DFT results

crystal	space group	system	lab value	method	remark	result
NiIrDy2	Fm-3m, no. 225	+1% [001] uniaxial strain	-	PBEsol	doubtful: the cells may be in different spin or electronic states, so their differences needn't come from the stated change	density of states N(E) averaged over approximately EF ± 0.2 eV 3.198 states/eV per atom; avg. Fermi velocity vF 1.058 10⁵ m/s; spin polarisation in the vicinity of the Fermi level -85.53 %; strain energy -29.82 meV/atom; uniaxial stress σ (positive in tension) 0.188 GPa
Sn3VS8	-	freestanding sheet	-	PBEsol	doubtful: a missing or small moment may come from starting with too little spin, or none	density of states N(E) averaged over approximately EF ± 0.2 eV 0.505 states/eV per atom
PtFe	Pm-3m	on the lattice of NiFe	unstrained PtFe (chemically ordered): ordered moment = 2.8 μB (for Fe, neutron diffraction)	PBEsol	-	density of states N(E) averaged over approximately EF ± 0.2 eV 1.326 states/eV per atom; avg. Fermi velocity vF 4.066 10⁵ m/s; spin polarisation in the vicinity of the Fermi level -35.37 %; maximum local spin moment 2.096 μB
NiCoIrW	Pmmm, no. 47	-	-	PBE	-	density of states N(E) averaged over approximately EF ± 0.2 eV 0.748 states/eV per atom; avg. Fermi velocity vF 2.475 10⁵ m/s
NiFeMn	P3m1, no. 156	-	-	PBE	-	density of states N(E) averaged over approximately EF ± 0.2 eV 1.256 states/eV per atom; avg. Fermi velocity vF 2.832 10⁵ m/s
Ga2PbH2	P-3m1, no. 164	-	-	PBEsol	-	density of states N(E) averaged over approximately EF ± 0.2 eV 0.141 states/eV per atom
HfSnVSe6	P3m1, no. 156	fixed VSnPtSe6 cell	-	PBE	-	density of states N(E) averaged over approximately EF ± 0.2 eV 0.350 states/eV per atom; spin polarisation in the vicinity of the Fermi level 69.67 %; maximum local spin moment 1.895 μB
NiCo3Si4	R3, no. 146	fixed Co3PdSi4 cell	-	r²SCAN	-	density of states N(E) averaged over approximately EF ± 0.2 eV 0.406 states/eV per atom
ZnPbSTe	P4/mmm, no. 123	under 1.5 GPa pressure	-	PBEsol	-	density of states N(E) averaged over approximately EF ± 0.2 eV 0.325 states/eV per atom; avg. Fermi velocity vF 5.909 10⁵ m/s
α-titanium	-	-	plasma energy = 2.52 eV (Drude fit by eye to infrared optical constants)	r²SCAN	-	density of states N(E) averaged over approximately EF ± 0.2 eV 0.910 states/eV per atom; free-carrier plasma energy averaged over all directions 3.890 eV; Drude plasma frequency for light polarized in the basal plane 3.837 eV; Drude plasma energy ħω_p along the c axis 3.993 eV; product of resistivity and electron mean free path, averaged over directions 12.14 10⁻¹⁶ Ω m²; basal-plane ρλ 13.11 10⁻¹⁶ Ω m²
Ni2AsSb	P-6m2, no. 187	under 6 GPa pressure	-	PBEsol+SOC	-	density of states N(E) averaged over approximately EF ± 0.2 eV 0.478 states/eV per atom; avg. Fermi velocity vF 5.958 10⁵ m/s
CuAu-type BiLi	-	-	-	LDA (VWN)	-	density of states N(E) averaged over approximately EF ± 0.2 eV 0.338 states/eV per atom; avg. Fermi velocity vF 12.51 10⁵ m/s
L12 NiAu3	-	-	-	r²SCAN	doubtful	density of states N(E) averaged over approximately EF ± 0.2 eV 0.578 states/eV per atom
Y4PSe3	Pm-3m	on the lattice of Y4PS3	-	PBE	doubtful	density of states N(E) averaged over approximately EF ± 0.2 eV 0.361 states/eV per atom
Fe5Gd	P6/mmm, no. 191	-	-	WC	-	density of states N(E) averaged over approximately EF ± 0.2 eV 0.939 states/eV per atom; spin polarisation in the vicinity of the Fermi level -0.63 %
awaruite (FeNi3)	-	under 7.5 GPa pressure	FeNi3 (Cu3Au type, Pm-3m) at ambient pressure: ordered moment = 2.97 μB (for Fe, ordered, neutron diffraction)	LDA	-	density of states N(E) averaged over approximately EF ± 0.2 eV 0.811 states/eV per atom; avg. Fermi velocity vF 2.687 10⁵ m/s; spin polarisation in the vicinity of the Fermi level -60.56 %; maximum local spin moment 2.720 μB